orthorhombic TaWMoP3 (Amm2, no. 38), neutral W on the Mo site (W_Mo), supercell of 30 atoms by PBE -> density of states within about 0.4 eV of the Fermi level 0.406 states/eV per atom
HfC (P63mc), N substituting for C (site 2 of 2), 1 in 16 by PBE -> computed widest gap near the Fermi level 0.767 eV, computed gap between filled and empty levels 0.000 eV
trigonal ordered In0.5Ga0.5Sb (P3m1, no. 156) by PBE (remark: doubtful: it includes the strain energy of another functional's geometry) -> formation energy -0.09 eV/atom
rhombohedral NaCu4Sb2 (R-3m, no. 166) by PBE -> formation energy -0.09 eV/atom
hexagonal KMo2AgC2 (P-6m2, no. 187), (11-20) facet, film thickness 6.2 Å by PBEsol (remark: doubtful) -> density of states within about 0.2 eV of the Fermi level 0.346 states/eV per atom
Cd2InGa3O8 (R-3m) by HSE06@PBE -> computed band gap 2.87 eV
orthorhombic TiVGe2Si2 (F222, no. 22) by PBEsol -> density of states within about 0.2 eV of the Fermi level 0.342 states/eV per atom, shear modulus (Hill average) 116.2 GPa, Young's modulus (Hill average) 278.1 GPa, Poisson's ratio (Hill average) 0.196, longitudinal speed of sound in a polycrystal 7.184 km/s, transverse speed of sound in a polycrystal 4.415 km/s
PdSe2 (Pa-3) by rVV10 -> lattice constant a 6.336 Å
TiNiAl2 (I4/mmm), (100) surface, 6.5 Å film by PBE -> mean distance to the nearest neighbour 2.583 Å, distance between the film's outermost nuclei 4.821 Å, shortest distance between two atoms 2.468 Å
trigonal Cd5HgS6 (P3m1, no. 156) by HSE06 -> computed widest gap near the Fermi level 1.698 eV, computed gap between filled and empty levels 1.698 eV
CaCuO2 (P4/mmm) by PBEsol -> lattice constant a 3.817 Å, lattice constant c 3.150 Å [measured: a = 3.853, c = 3.177 Å (powder)]
monoclinic PdTa2S2Se4 (Cm, no. 8), 2D sheet, layer number N = 1 by r2SCAN+rVV10 -> density of states within about 0.2 eV of the Fermi level 0.122 states/eV per atom